Computed values

Compound	Space group	Functional	Remark	Formation energy from the elements [eV per atom]	lab value
caesium lead triiodide (CsPbI₃)	P4/mbm	PBEsol	doubtful: it includes the strain energy of another functional's geometry	-1.17	CsPbI3 (Pnma): formation enthalpy = -538.9 kJ/mol (solution calorimetry in DMSO)